DFT-r2SCAN run on ScOsP (R3) finished: shear modulus = 113 GPa, Young's modulus = 286 GPa
DFT-PBEsol run on monoclinic MoP₄ (molybdenum phosphide) (C2/c) finished: bulk modulus = 147 GPa
DFT-r2SCAN run on monoclinic intermetallic Ag₂Zn₂Al(111) surface (C2/c) finished: work function = 4.3 eV
RPA, on RPBE's structures run on hexagonal Zr₅NiSb₃ (zirconium nickel antimonide) (P6₃/mcm), (10-10) slab finished: adsorption energy of CO in the RPA = -1.74 eV
DFT-r2SCAN run on orthorhombic intermetallic MgAu₂In₂(102) surface (Pmmn) finished: work function = 4.0 eV
the study of a defect in HSE06 (with r2SCAN+rVV10's lattice and size correction) run on zincblende MgSe (F-43m), Co substituting for Mg (Co_{Mg}) finished: defect's acceptor level by HSE06, above the valence-band top = 3.43 eV, defect's deepest level by HSE06, from the nearer band edge = 0.23 eV
r2SCAN+rVV10 run on Zr3Cu3O (Fd-3m), (110) surface finished: surface energy = 2.0 J/m2
DFT-r2SCAN run on Bi3SbO7 (P-1) finished: depth of the self-trapped electron's level = 1.20 eV, electron self-trapping energy = 0.17 eV, depth of the level of an electron self-trapped on Bi = 0.00 eV
r2SCAN+U run on monoclinic SrFe₂P₂O₈ (P2₁/c) finished: volume = 12 Å³/atom
DFT-HSE06 run on orthorhombic FeLaO₃ (Pnma) finished: volume = 12 Å³/atom; vs experiment: volume 12.10 Å³/atom (50 K, diffraction)
DFT-r2SCAN run on monoclinic Sc₆AsS₅ (C2/m) finished: density = 3.85 g/cm³, energy above competing phases = 12 meV/atom, cohesive energy = 5.51 eV/atom, states at Fermi level = 0.50 per eV per atom
DFT-r2SCAN run on monoclinic Mn₂Ti₃O₈ (manganese titanium oxide) (C2/m), neutral vacant O site (Va_{O}), O-rich limit finished: defect formation energy = 5.5 eV